Calculated properties

Formula  Symmetry  System  lab value  Functional  Remark  Theoretical smallest direct band-gap energy Eg,dir [eV]
pyrophanite (MnTiO3)  R-3, #148  using the r2SCAN+U-optimized structure  -  PBE0  -  4.40
Bi2Hg3S2Cl8  C2/m, #12  -  band gap 3.26 eV (optical measurement)  HSE06  -  3.92
MoF5  C2/m, #12  -  -  r2SCAN0  -  3.69
rock-salt KCl  Fm-3m  -  band gap 8.4 eV (direct)  r2SCAN-L  -  5.57
BaMnF4  Cmc21, #36  -  -  PBE+U  -  4.32
HgCl2  Pnma  on the r2SCAN+rVV10 structure  band gap 4.4 eV  HSE06 with spin-orbit coupling  -  4.12
NbF5  C2/m  -  -  rev-vdW-DF2  -  4.94
rhombohedral B4C  -  -  band gap 2.1 eV (rhombohedral, 298 K, listed as direct)  B3LYP  -  3.09
CaV2O6  C2/m, #12  geometry: r2SCAN  -  B3LYP  it relaxed far from the starting structure  4.78
GaAs  -  geometry: r2SCAN  band gap 1.42 eV (cubic, direct)  G₀W₀@r2SCAN, plus r2SCAN's shift by spin-orbit coupling  -  1.35
CaO  -  geometry: r2SCAN  smallest direct gap 7.08 eV (assigned to Γ though others put the least direct gap at X, at an unstated temperature)  CAM-B3LYP  -  9.01
K2AgIn3Se6  C2/c, #15  -  -  r2SCAN+rVV10  -  1.58
cubic perovskite KTaO3  -  geometry: r2SCAN  smallest direct gap 4.35 eV (single crystal, spectroscopic ellipsometry)  HSE06  -  4.23
ErCl3  C2/m, #12  -  -  optB86b-vdW  4f levels left out  4.71
mullite-type BiMn2O5  -  -  band gap 1.2 eV (approximate value)  r2SCANh  -  2.69
ScSI  Pmmn, #59  -  -  r2SCAN+D3  -  2.06
chalcopyrite CuGaTe2  -  using the r2SCAN-rVV10 relaxed structure  band gap 1.23 eV (chalcopyrite)  an optimally tuned hybrid with spin-orbit coupling  -  1.23
alpha-Na2B4O7  P-1  -  -  AM05  -  4.85
NdN  Fm-3m  on the r2SCAN structure  -  PBEsol-1/2  4f levels left out  1.59
Rb2CO3  P21/c, #14  -  -  HSEsol  -  5.16
demicheleite-(I) (BiSI)  -  using the r2SCAN-rVV10 relaxed structure  smallest direct gap 1.63 eV (room-temperature photoluminescence peak)  B3LYP  it relaxed far from the starting structure  2.87
BaHgS2  Pmc21  on the r2SCAN+rVV10 structure  -  CAM-B3LYP  -  4.59
rutile SnO2  -  geometry: r2SCAN  band gap 3.7 eV (n-type)  G₀W₀@r2SCAN  -  3.36
P2Se5  P21/c, #14  -  -  r2SCAN0  -  3.20